DFT results

1. tetragonal Au5Zn3 (P4/mmm, No. 123), (001) in-plane biaxial strain of +0.5%: HSE03+SOC calculated VBM–CBM gap 0.00 eV
2. Al4N2PAs (Cm): MS-B86bl calculated VBM–CBM gap 0.00 eV
3. tetragonal lanthanum copper oxytelluride (LaCuOTe) (P4/nmm, No. 129): HSE calculated VBM–CBM gap 2.24 eV; vs measured: band gap = 2.31 eV (298 K, bulk sample)
4. orthorhombic La2SbTe (Imma, No. 74): r²SCAN calculated VBM–CBM gap 0.00 eV
5. tetragonal Co4Rh (I4/m, No. 87): PBEsol+DMFT calculated VBM–CBM gap 0.00 eV
6. orthorhombic BaIrIn2 (Cmcm, No. 63), (001) in-plane biaxial strain of +1%: LDA calculated VBM–CBM gap 0.00 eV
7. rhombohedral Ca2Co3Cd (R-3m, No. 166), ↑↑↓: HSE calculated VBM–CBM gap 0.00 eV
8. orthorhombic Nb6V5Ni (Immm, No. 71): vdW-DF-cx calculated VBM–CBM gap 0.00 eV
9. monoclinic Ti2PtSe6 (C2/m, No. 12), pressurized to 1.5 GPa: r2SCAN-L calculated VBM–CBM gap 0.00 eV
10. orthorhombic ordered ZrBr2.5Cl0.5 (Amm2, No. 38): vdW-DF3-opt2 calculated VBM–CBM gap 0.00 eV
11. rhombohedral In7GaP5Sb3 (R3m, No. 160), with the lattice vectors of In7GaAs5Sb3: r2SCAN+rVV10+SOC calculated VBM–CBM gap 0.00 eV
12. rhombohedral Ba2IrAu (R3m, No. 160), (0001) in-plane biaxial strain of +2.4%: HSE calculated VBM–CBM gap 0.00 eV
13. rhombohedral BiIn2FeO6 (R3, No. 146): GW (G0W0@HSE06) (remark: not the ground state) calculated VBM–CBM gap 3.38 eV
14. trigonal Sn3Cl2Br4 (P-3m1, No. 164): HSE12s calculated VBM–CBM gap 2.78 eV
15. triclinic C7H7Cl2CuN7 (P-1, No. 2): rVV10 calculated VBM–CBM gap 0.44 eV
16. ScInPbCl6 (P312): HSE calculated VBM–CBM gap 3.90 eV
17. Al2SnSi3O11 (P1): mBJ calculated VBM–CBM gap 4.20 eV
18. rhombohedral KCuF6 (R-3, No. 148): HSE (remark: doubtful: two programs disagree under PBEsol) calculated VBM–CBM gap 2.76 eV
19. rhombohedral CH6BF4N3 (R3m, No. 160): HISS calculated VBM–CBM gap 8.28 eV; vs measured: optical gap = 6.42 eV (UV transmission cut-off edge)
20. Mg6Te5Se (C2/m): LDA calculated VBM–CBM gap 0.20 eV
21. tetragonal Zr2MnPt9 (P4/mmm, No. 123): HSE calculated VBM–CBM gap 0.00 eV
22. tetragonal TiAu2Zn (P4/mmm, No. 123): PBEsol+SOC calculated VBM–CBM gap 0.00 eV
23. rhombohedral KInCl3 (R3, No. 146): HSE calculated VBM–CBM gap 3.30 eV
24. C10H18Br2N4S2Sn (P-1), +2.4% uniaxial strain along [010], other dimensions held: r2SCAN+D3(BJ) (remark: doubtful: the cells may differ in a second way, such as a distortion that only some of them made, so their differences needn't come from the stated change) calculated VBM–CBM gap 3.82 eV